Simulation summary

compound; symmetry; case; functional; remark; result; experimental value
CuVO₂; P6₃/mmc, hexagonal; -; AM05; -; net magnetic moment μ 0.07 Bohr magnetons per atom; -
CsRbIrCl4Br2; I-4m2; -; PBEsol+SOC; -; net magnetic moment μ 0.03 Bohr magnetons per atom; -
Rh2Ni; C2/m; -; DFT (PBEsol); -; heat of formation 0.05 eV atom⁻¹; -
CdK₂SiTe₄; Fmm2, orthorhombic; +0.75% isotropic strain within the (010) plane; HSE06 hybrid DFT; -; "longest K–neighbour distance in the first coordination sphere 4.349 angstrom; strain perpendicular to the (010) plane -0.379 %"; -
SO₂ (sulphur dioxide); Fm3̄m, cubic; -; DFT-LDA; -; volume per atom 9.3 A^3/atom; SO2 (Aea2): volume = 18.45 Å³/atom (143 K, diffraction)
Ta2O5; C2/m; at 12 GPa; TPSS; -; optical transition energy (median) 6.785 eV; -
GeSn₈C; Cm, monoclinic; -; HSE06 hybrid DFT; -; electronic density of states near the Fermi level (within about 0.2 eV) 0.068 states/eV per atom; -
CuSnO2; C2/m; -4.5% biaxial strain in the (010) plane; HSE12; -; calculated band gap Eg 2.36 eV; -
AlHg₂AgS₄; I4̄2m, tetragonal; -; r2SCAN meta-GGA; doubtful; hole effective mass mh* harmonically averaged over directions 1.106 m₀; -
NbSBr2; C2; -; rev-vdW-DF2; -; electron effective mass 1.66 m₀; -
C₁₈H₁₆Cl₂N₄O₂Te₂; P1̄, triclinic; -; HSE06+D3; -; volume per atom 12.3 A^3/atom; -
Sr2CrNbO6; Fm-3m; spins ferromagnetic; HSE06 hybrid DFT; doubtful: it includes the strain energy of another functional's geometry; heat of formation -2.96 eV atom⁻¹; -
TiSi2-type titanium digermanide; -; +1% isotropic strain within the (010) plane; PET-OMAD-S (machine-learned potential); -; "strain energy Es 3.099 meV/atom; mean in-plane normal stress in the tension-positive convention 3.130 GPa"; -
CdNa₂GeS₄; Pmn2₁, orthorhombic; -; r2SCAN meta-GGA; -; "strong-absorption onset (α = 10 μm⁻¹) 3.688 eV; reflectance (589 nm) 14.76 %; real refractive index (589 nm) 2.248; real refractive index (193 nm) 2.293; 193 nm extinction coefficient 1.378"; -
Ga₆As₃P₂Sb; Cm, monoclinic; uniaxial strain ∥ [001]: +3%; TASK; doubtful; "real refractive index (589 nm) 4.053; 589 nm extinction coefficient 0.710"; -
AgPd₈; I4/mmm, tetragonal; -; EAM (force field); -; frequency of the lowest Γ-point optical mode (negative values denote imaginary frequencies) 104.9 1/cm; -
Al₄Pt₃; R3̄m, rhombohedral; -; HSE06 hybrid DFT; doubtful: it includes the strain energy of another functional's geometry; heat of formation -1.11 eV atom⁻¹; -
MgSc2Ge2; P4/mbm; -; DFT-LDA; doubtful: it includes the strain energy of another functional's geometry; heat of formation -0.77 eV atom⁻¹; -
SnCo₄Sc₂Ge; P4/nmm, tetragonal; -; r2SCAN meta-GGA; -; "stiffness matrix element C13 101.0 GPa; stiffness matrix element C33 265.6 GPa; stiffness matrix element C44 91.68 GPa; highest spin moment of any atom 0.954 Bohr magnetons; Poisson's ratio (Voigt–Reuss–Hill average) 0.265; polycrystalline longitudinal sound velocity 5.840 km s⁻¹"; -
PdFeF₆; R3̄, rhombohedral; -; DFT (PBEsol); -; "electronic density of states near the Fermi level (within about 0.2 eV) 0.321 states/eV per atom; spin polarisation in the vicinity of the Fermi level -99.84 %; highest spin moment of any atom 3.777 Bohr magnetons"; -
C₁₆H₁₆N₂Se₄; P1̄, triclinic; -; HISS; -; electron effective mass 1.85 m₀; -
LaNaK₂F₆; I4/m, tetragonal; -; PET-MAD-S 1.6 (machine-learned potential); -; frequency of the lowest Γ-point optical mode (negative values denote imaginary frequencies) -68.36 1/cm; -
RhW₂Ti₃; I4/mmm, tetragonal; I4/mmm configuration, 67% heteroatomic pairs; DFT (PBEsol); -; calculated band gap Eg 0.00 eV; -
Ga₃In₅Te₄Se₄; P3m1, trigonal; -; DFT-LDA; doubtful: it includes the strain energy of another functional's geometry; heat of formation -0.35 eV atom⁻¹; -
Pb₄SSeTe₂; C2, monoclinic; -; DFT (PBEsol); -; heat of formation -0.42 eV atom⁻¹; -
Ti4C3O; Cmmm; -; BLYP; doubtful: it includes the strain energy of another functional's geometry; heat of formation -1.48 eV atom⁻¹; -
ZnRh₂Nb; Fm3̄m, cubic; -; LAK; -; "electronic density of states near the Fermi level (within about 0.2 eV) 0.699 states/eV per atom; ⟨vF⟩ 3.000 10⁵ m/s"; -
L10 NiFe; P4/mmm; +0.75% uniaxial strain along [110]; MEAM (force field); without LO-TO splitting; highest Γ-point phonon frequency 263 1/cm; -
Sn₂CrO₆; P4₂/mnm, tetragonal; uniaxial strain ∥ [110]: -2.4%; r2SCAN meta-GGA; -; net magnetic moment μ 0.22 Bohr magnetons per atom; -
Ta₄WCrZr₂C₈; P1̄, triclinic; -3% isotropic strain within the (001) plane; DFT (PBEsol); -; net magnetic moment μ 0.09 Bohr magnetons per atom; -
Pt₃Mo; Pm3̄m, cubic; -0.75% isotropic strain within the (001) plane; DFT-LDA; -; net magnetic moment μ 0.00 Bohr magnetons per atom; -
Al₂MnGeO₆; R3, rhombohedral; -; HSE06 hybrid DFT; -; calculated band gap Eg 4.01 eV; -